Simulation summary

FePd2Ni (space group P2/m), at a pressure of 12 GPa by r2SCAN+SOC => magnetic moment 1.13 μB/atom
CaCo3V4O12 (space group Im-3) by r2SCAN meta-GGA => magnetic moment 0.65 μB/atom
C10H6Cl2CuI4N2 (space group P-1) by vdW-DF2 => magnetic moment 0.04 μB/atom
Ta2MoPd9 (space group P4/mmm), biaxial ε_∥ = +1.2%, (001) plane by MVS => magnetic moment 0.35 μB/atom
FeCoB2 (space group Amm2), biaxial ε_∥ = +3%, (100) plane by DFT (PBEsol) (remark: doubtful: a reported test of magnetic order or of stability may not show what is said of it) => magnetic moment 0.23 μB/atom
CoGaGe (space group P4/nmm), biaxial ε_∥ = +2.4%, (001) plane by DFT-LDA (remark: doubtful: the smearing may have much effect on the result) => magnetic moment 0.08 μB/atom
MnIrZn4 (space group Immm) by optB88-vdW (remark: not the ground state) => magnetic moment 0.62 μB/atom
FeCo4Ni (space group P6/mmm) by HISS => magnetic moment 1.92 μB/atom
La2Mn3ZnSn4 (space group P-4m2) by r2SCAN meta-GGA (remark: not the ground state) => magnetic moment 1.13 μB/atom
C8H28F6N2O4V2 (space group P-1), at a pressure of 2 GPa by r2SCAN+rVV10 => magnetic moment 0.04 μB/atom
RePt2SSe5 (space group P3m1) by HSE06 hybrid DFT => magnetic moment 0.32 μB/atom
Mn3Pt5 (space group P2/m), -0.5% biaxial strain in the (001) plane by HISS => magnetic moment 0.00 μB/atom
VPt2Ge (space group I4/mmm) by PBEsol+SOC (remark: not the ground state) => magnetic moment 0.30 μB/atom
Fe3As2O8 (space group P-1), biaxial ε_∥ = -2%, (001) plane by DFT (PBEsol) => magnetic moment 0.92 μB/atom
MnSe (manganese monoselenide) (space group P63/mmc) by DFT (PBEsol) (remark: not the ground state) => magnetic moment 1.92 μB/atom
Co7AgNi2 (space group P3m1) by DFT (PBEsol) => magnetic moment 1.26 μB/atom
AmOBr (space group P4/nmm) by optB86b-vdW+U => magnetic moment 2.00 μB/atom
C4H12Cl2CoN20 (space group P4nc), at 8 GPa by DD-RSH-CAM => magnetic moment 0.03 μB/atom
V3Pd7 (space group C2/m), spins ferromagnetic by DFT-LDA => magnetic moment 0.41 μB/atom
EuLiP (space group P63/mmc) by SCAN+rVV10 => magnetic moment 2.33 μB/atom
Co5Ni3Cu2 (space group Amm2) by HISS => magnetic moment 1.20 μB/atom
wolframite-type manganese(II) molybdate, biaxial ε_∥ = -2.25%, (001) plane by HSE06 hybrid DFT => magnetic moment 0.83 μB/atom
inverse Heusler Fe2CoGe by PBEsol+SOC => magnetic moment 1.25 μB/atom [expt.: saturation moment per atom 1.25 μB (polycrystal, 5 K, SQUID magnetometry at 5 T)]
PbMnZnF6 (space group P312) by mBEEF => magnetic moment 0.56 μB/atom
RbPrSe2 (space group R-3m), at a pressure of 2 GPa by HSE06 hybrid DFT => magnetic moment 0.50 μB/atom
Y2MnCuSi4 (space group Amm2), keeping the La2MnCuSi4 lattice by MS-B86bl => magnetic moment 0.31 μB/atom
RuCo6Ag3 (space group P3m1), +3.6% uniaxial strain along [1-100], other dimensions held by r2SCAN meta-GGA => magnetic moment 1.10 μB/atom
MnNi5Cu6 (space group Immm), at a pressure of 6 GPa by r2SCAN+rVV10 => magnetic moment 0.49 μB/atom
Hf2VTiO8 (space group C222) by DFT-LDA => magnetic moment 0.08 μB/atom
URh2Ge2 (space group I4/mmm) by HSE12s => magnetic moment 0.00 μB/atom
MgBeMn2Te4 (space group R3m) by r2SCAN meta-GGA (remark: not the ground state) => magnetic moment 1.25 μB/atom
RbCuFeTe2 (space group I-4m2) by DFT-LDA (remark: not the ground state) => magnetic moment 0.74 μB/atom